Computed values

| crystal | symmetry | method | remark | result | observed |
|---|---|---|---|---|---|
| LaCoB | P4/nmm | r2SCAN | - | maximum local magnetic moment 0.07 Bohr magnetons; magnetic polarization J 0.08 T; Fermi-level spin polarization magnitude 3 % | - |
| La3InGe | Fmm2 | r2SCAN | - | maximum local magnetic moment 0.26 Bohr magnetons; magnetic polarization J 0.06 T; Fermi-level spin polarization magnitude 30 % | - |
| Li2TcI6 | R-3 | r2SCAN+rVV10 | - | maximum local magnetic moment 2.35 Bohr magnetons; magnetic polarization J 0.00 T; energy gain of the FM state over the most stable alternative spin configuration -9 meV per magnetic atom | - |
| ZnNiGeO4 | P4122 | HSE06 | - | maximum local magnetic moment 1.70 Bohr magnetons; magnetic polarization J 0.00 T; energy gain of the FM state over the most stable alternative spin configuration -2 meV per magnetic atom | - |
| FeBeB | Cmcm | r2SCAN | - | maximum local magnetic moment 1.57 Bohr magnetons; magnetic polarization J 0.00 T; Fermi-level spin polarization magnitude 0.00 %; energy gain of the FM state over the most stable alternative spin configuration -31 meV per magnetic atom | - |
| TiCrC2 | R-3m | r2SCAN | the magnetic order is undecided | maximum local magnetic moment 1.77 Bohr magnetons; magnetic polarization J 0.55 T; Fermi-level spin polarization magnitude 71 %; energy gain of the FM state over the most stable alternative spin configuration 1 meV per magnetic atom | - |
| PuFeSi2 | P21/m | r2SCAN | - | maximum local magnetic moment 4.65 Bohr magnetons; magnetic polarization J 0.00 T; Fermi-level spin polarization magnitude 0.00 %; energy gain of the FM state over the most stable alternative spin configuration -63 meV per magnetic atom | - |
| perovskite NaFeF3 | - | r2SCAN+U | - | maximum local magnetic moment 3.44 Bohr magnetons; magnetic polarization J 0.00 T; energy gain of the FM state over the most stable alternative spin configuration -26 meV per magnetic atom | ordered moment = 4.246 μB (for Fe, 2 K, neutron powder diffraction) |
| Hf7Sn8TcF48 | Fm-3m | r2SCAN0 | the magnetic order is undecided | maximum local magnetic moment 1.80 Bohr magnetons; magnetic polarization J 0.03 T | - |
| ZrFeGe2 | Cmce | r2SCAN | - | maximum local magnetic moment 2.53 Bohr magnetons; magnetic polarization J 0.00 T; Fermi-level spin polarization magnitude 0.00 %; energy gain of the FM state over the most stable alternative spin configuration -11 meV per magnetic atom | - |
| quaternary Heusler VFeCoSi | - | r2SCAN | - | maximum local magnetic moment 1.27 Bohr magnetons; magnetic polarization J 0.52 T; Fermi-level spin polarization magnitude 89 %; energy gain of the FM state over the most stable alternative spin configuration 64 meV per magnetic atom | VFeCoSi (alloy, Fm-3m): saturation moment per atom = 0.525 μB (film, 10 K, saturation magnetisation) |
| Ni2Ru | C2/m | r2SCAN | - | maximum local magnetic moment 0.61 Bohr magnetons; magnetic polarization J 0.43 T; Fermi-level spin polarization magnitude 31 %; energy gain of the FM state over the most stable alternative spin configuration 10 meV per magnetic atom | - |
| SbSi15F64 | P-43m | rev-vdW-DF2 | the magnetic order is undecided | maximum local magnetic moment 0.14 Bohr magnetons; magnetic polarization J 0.01 T | - |
| Hf2TiSe4 | C2/m | r2SCAN+rVV10 | - | maximum local magnetic moment 1.08 Bohr magnetons; magnetic polarization J 0.00 T; Fermi-level spin polarization magnitude 0.00 %; energy gain of the FM state over the most stable alternative spin configuration -15.1 meV per magnetic atom | - |
| MnOs3 | Pmmm | r2SCAN | - | maximum local magnetic moment 3.10 Bohr magnetons; magnetic polarization J 0.00 T; Fermi-level spin polarization magnitude 0.00 %; energy gain of the FM state over the most stable alternative spin configuration -204 meV per magnetic atom | - |
| Bi7PdSb24S48 | P1 | r2SCAN+rVV10 | the magnetic order is undecided | maximum local magnetic moment 0.34 Bohr magnetons; magnetic polarization J 0.01 T; energy gain of the FM state over the most stable alternative spin configuration 0.0 meV per magnetic atom | - |
| Mn7AuN2 | P4/mmm | r2SCAN | - | maximum local magnetic moment 4.23 Bohr magnetons; magnetic polarization J 1.54 T; Fermi-level spin polarization magnitude 19 %; energy gain of the FM state over the most stable alternative spin configuration -129 meV per magnetic atom | - |
| LiPb2NiO6 | P1 | r2SCAN | the magnetic order is undecided | maximum local magnetic moment 0.83 Bohr magnetons; magnetic polarization J 0.10 T; Fermi-level spin polarization magnitude 68 %; energy gain of the FM state over the most stable alternative spin configuration 0.0 meV per magnetic atom | - |
| NiCrTe4 | P2/m | r2SCAN+rVV10 | - | maximum local magnetic moment 2.97 Bohr magnetons; magnetic polarization J 0.00 T; Fermi-level spin polarization magnitude 0.00 %; energy gain of the FM state over the most stable alternative spin configuration -23 meV per magnetic atom | - |
| PdSbO4 | P21/c | r2SCAN | - | maximum local magnetic moment 0.60 Bohr magnetons; magnetic polarization J 0.00 T; energy gain of the FM state over the most stable alternative spin configuration -5 meV per magnetic atom | - |
| LaFeTeO6 | P-31c | r2SCAN+U | - | maximum local magnetic moment 4.02 Bohr magnetons; magnetic polarization J 0.00 T; energy gain of the FM state over the most stable alternative spin configuration -3 meV per magnetic atom | - |
| Ag16Cd7MoSi8O32 | P1 | r2SCAN | - | maximum local magnetic moment 1.04 Bohr magnetons; magnetic polarization J 0.00 T; energy gain of the FM state over the most stable alternative spin configuration -3 meV per magnetic atom | - |
| GdMgIn | P-62m | r2SCAN | - | maximum local magnetic moment 7.24 Bohr magnetons; magnetic polarization J 0.00 T; Fermi-level spin polarization magnitude 0.00 %; energy gain of the FM state over the most stable alternative spin configuration -33 meV per magnetic atom | - |
| Cs24Cr7NbO28 | P1 | HSE06 | the magnetic order is undecided | maximum local magnetic moment 2.13 Bohr magnetons; energy gain of the FM state over the most stable alternative spin configuration -28.1 meV per magnetic atom | - |